* RbPbYO3 (space group P21/m): HSE06 computed band gap 3.94 eV
* La2OCl3 (space group #12): r2SCAN+rVV10 computed band gap 1.28 eV
* Yb2CoH5 (space group #107): r2SCAN computed band gap 0.00 eV
* TlHgUBr6 (space group #163): HSE06 computed band gap 1.31 eV
* AgPdTi2F11 (space group C2/m): HSE06 computed band gap 2.88 eV
* Tl3BiNp2S6 (space group #12): r2SCAN+rVV10 computed band gap 0.47 eV
* MnTi5Se10 (space group #2): HSE06 computed band gap 0.34 eV
* SnGeO3 (space group #148): GW (G0W0 from r2SCAN) computed band gap 3.63 eV
* RbK2BN2 (space group I4/mmm): HSE06 computed band gap 2.53 eV
* C6H9N2O5P (space group #9): HSE06 computed band gap 4.55 eV
* MnFeN2 (space group R3m): HSE06 computed band gap 0.00 eV
* Na4HgP2 (space group R-3m): GW (G0W0 from r2SCAN) computed band gap 2.11 eV
* potassium hexafluorotantalate(V) (KTaF6) (space group #132): HSE06 computed band gap 8.63 eV
* Ta2Pd6Pt (space group #12): r2SCAN computed band gap 0.00 eV
* CsYFeCl6 (space group C2): HSE06 computed band gap 3.86 eV
* C6H12N2O5S (space group #2): HSE06 computed band gap 4.43 eV
* Tl2ZnCl4 (space group P21/m): HSE06 computed band gap 4.52 eV
* ScTiNiSi2 (space group #12): r2SCAN computed band gap 0.00 eV
* terbium orthotantalate (TbTaO4) (space group #13): r2SCAN (remark: 4f levels left out) computed band gap 4.56 eV [experiment: TbTaO4 (C2/c): band gap 4.0 eV (optical transmittance)]
* Ti3Ru4Si (space group #166): HSE06 computed band gap 0.48 eV
* Rb2(NH3)2C2 (space group #12): HSE06 computed band gap 5.21 eV
* Y2Ni4GaSn3 (space group #115): r2SCAN computed band gap 0.00 eV
* Sr2CdAsP (space group Cmc21): HSE06 computed band gap 1.39 eV
* Ba2LaInTe4 (space group #10): HSE06 computed band gap 0.43 eV